Simulation summary

Calculations on 2H-tin disulfide in P-3m1 ((0001) biaxial strain, ε = -1.6%) with PBE+D3(BJ) yield an energy relative to the unstrained cell of 5.635 meV/atom and a mean in-plane stress, positive in tension of -2.518 GPa.

Experiment gives LaNi2 (Fd-3m) a volume of 16.56 Å³/atom (diffraction). With PBE, we obtain for C15 LaNi2 in Fd-3m a volume of 16.7 Å³ per atom.